Calculated properties

[PBEsol] σ-Ni2P2O7 (P21/c) (remark: not the ground state): magnetic moment per atom = 0.4 μ_B/atom
[PBEsol] Gd2Mo2O7 (Fd-3m), [001] axis strained uniaxially by +0.5%: magnetic moment per atom = 1.6 μ_B/atom [experimental value: unstrained Gd2Mo2O7 (cubic pyrochlore, Fd-3m): saturation moment per atom = 1.436 μB (powder, 2.5 K, magnetisation)]
[PBE] ZrV6Sb6 (P6/mmm): magnetic moment per atom = 0.0 μ_B/atom
[TPSS] SrRu2SnO6 (Fm-3m): magnetic moment per atom = 0.4 μ_B/atom
[WC] MnCoAgSn (F-43m): magnetic moment per atom = 1.0 μ_B/atom
[r²SCAN] MnNbGe2 (P2_1): magnetic moment per atom = 0.7 μ_B/atom
[PBEsol] LiFeP2O7 (lithium iron(III) pyrophosphate) (P2_1), biaxial ε∥ = -3%, (001) plane: magnetic moment per atom = 0.5 μ_B/atom
[HSEsol] Cu2CdSnO4 (P-3m1): magnetic moment per atom = 0.1 μ_B/atom
[PBEsol] CoNi2Cu2 (R3m), biaxial ε∥ = +0.75%, (0001) plane: magnetic moment per atom = 0.5 μ_B/atom
[PBE] Fe2Co3Ni3 (Pmmm), [100] axis strained uniaxially by -2.4%: magnetic moment per atom = 1.5 μ_B/atom
[LDA] Ba2FeSnO6 (P4/mmm): magnetic moment per atom = 0.4 μ_B/atom
[PBEsol+U] BiFe2AlO6 (R3): magnetic moment per atom = 0.0 μ_B/atom
[PBE] CrZn2Te3 (Imm2), at 6 GPa: magnetic moment per atom = 0.7 μ_B/atom
[r²SCAN] KNaCoF5 (C2/m): magnetic moment per atom = 0.0 μ_B/atom
[PBE] RuCo3Si4 (R3), biaxial ε∥ = -2%, (0001) plane: magnetic moment per atom = 0.1 μ_B/atom
[PBE] MnFe2NiGe2 (P3m1): magnetic moment per atom = 1.0 μ_B/atom
[PBE+U] Li2CoAlF7 (Imma): magnetic moment per atom = 0.3 μ_B/atom
[WC] GdPtSn2 (P4/mmm): magnetic moment per atom = 1.7 μ_B/atom
[rSCAN] La2FeScO6 (R-3): magnetic moment per atom = 0.5 μ_B/atom
[LDA] ordered VTa0.5Nb0.5O4 (C2/m), biaxial ε∥ = +1.5%, (100) plane: magnetic moment per atom = 0.3 μ_B/atom
[PBE] Sc2V2GeSi (P4mm), +2% uniaxial strain along [100]: magnetic moment per atom = 0.1 μ_B/atom
[PBEsol] Fe2CoNi (P4/mmm), biaxial ε∥ = +0.5%, (100) plane: magnetic moment per atom = 1.9 μ_B/atom
[PBEsol] Ru5Cu3 (Im-3m), at 6 GPa: magnetic moment per atom = 0.4 μ_B/atom
[PBE+U] Cr4V2O13 (Fmmm): magnetic moment per atom = 0.4 μ_B/atom
[PBEsol] FeCoPdNi (Pmmm): magnetic moment per atom = 1.4 μ_B/atom [experimental value: Fe0.25Co0.25Ni0.25Pd0.25 (alloy, Fm-3m): saturation moment per atom = 1.478 μB (magnetization isotherm at 50 K)]
[PBE] ordered Ba0.5Sr0.5RuO3 (Amm2), [100] axis strained uniaxially by +1%: magnetic moment per atom = 0.0 μ_B/atom
[LDA] TiGa2AlP4 (Pm), using the InGa2AlP4 cell parameters: magnetic moment per atom = 0.0 μ_B/atom
[PBEsol] Ti3VO8 (C2/m), biaxial ε∥ = +1.5%, (100) plane: magnetic moment per atom = 0.1 μ_B/atom
[LDA] CoFe (Cm), [100] axis strained uniaxially by +1.6%: magnetic moment per atom = 2.2 μ_B/atom [experimental value: unstrained CoFe (Pm-3m): saturation moment per atom = 2.4 μB (nearly complete atomic order)]
[PBE] Fe2CoMn (R3m) (remark: doubtful): magnetic moment per atom = 0.9 μ_B/atom
[PBE] TaReSe4 (P-6m2): magnetic moment per atom = 0.1 μ_B/atom
[LDA] Mn3Pt3Ni2 (P4mm) (remark: not the ground state): magnetic moment per atom = 1.3 μ_B/atom